Computed values

crystal, symmetry, system, measured, theory, remark, result
BiRhRuO6, P4mm, -, -, r2SCAN+rVV10, -, largest atomic magnetic moment 0.84 μB; J_s 0.16 T; abs((N_↑ − N_↓)/(N_↑ + N_↓)) at E_F 84 %; ferromagnetic stabilization energy relative to the lowest competing magnetic order 10 meV per magnetic atom
LiTi4V3N8, R-3m, -, -, r2SCAN, -, total magnetic moment per atom 0.00 Bohr magnetons per atom
CaBe2P2, No. 164, -, -, r2SCAN, -, average volume per atom 16.0 Å^3/atom
Ba2WPN5, No. 11, -, -, r2SCAN, -, average volume per atom 18.9 Å^3/atom
Sc2RhIr11Sn2B2, Cm, -, -, HSE06, -, computed electronic band gap 0.00 eV
NiSe, Cmc21, -, NiSe (P63/mmc): volume 15.51 Å³/atom (diffraction), r2SCAN+rVV10, -, average volume per atom 16.1 Å^3/atom
Al6TcO12, No. 148, (10-14) facet, -, r2SCAN, -, work function Φ 6.93 eV
PdSn, P63/mmc, -, -, r2SCAN, -, mass per unit volume 9.29 g/cm³; cohesion energy 4.17 eV/atom; electronic density of states at the Fermi level N(E_F) 0.446 per eV per atom
MnGa, No. 141, -, -, r2SCAN, -, ferromagnetic stabilization energy relative to the lowest competing magnetic order 47 meV per magnetic atom
ordered Sr3Zr0.5Ti1.5TcO9, No. 14, -, -, r2SCAN+U, -, E(lowest collinear) − E(spin spiral) 4.0 meV per magnetic atom; pitch length of the magnetic spiral 20 Å; twist rate of the spin spiral 178 ° per nm
Fe2Co5Ga, No. 123, -, -, PBEsol, -, elastic shear modulus 86 GPa; modulus of elasticity 229 GPa
MnHfTi4N5, No. 129, -, -, PBEsol, the magnetic order is undecided, total magnetic moment per atom 0.02 Bohr magnetons per atom
BeIn2Si5S12, No. 1, -, -, HSE06, -, computed electronic band gap 3.55 eV
Rh2OS2, No. 60, -, -, "PET-MAD, harmonic, on a structure that the potential relaxed and DFT didn't", -, "wavenumber of the lowest-lying q = 0 optical phonon computed with an ML potential (negative for an unstable mode) 117 1/cm; maximum phonon frequency at Γ from a machine-learned interatomic potential (no NAC) 502 1/cm; minimum phonon frequency over cell-doubling q-points with a machine-learned interatomic potential (negative values denote imaginary frequencies) 67 1/cm; imaginary soft-mode frequency from an ML potential (most negative value, 0 if none) 0 1/cm; highest phonon frequency from a machine-learned interatomic potential 502 1/cm; first moment of the normalised phonon DOS from a machine-learned potential 304 1/cm"
ordered Ge0.5Si0.5S2, No. 82, (100) facet, -, r2SCAN, -, surface energy γ 0.47 J/m2
Ag4CoS3, Cc, -, -, r2SCAN+rVV10, -, enthalpy of formation -0.15 eV/atom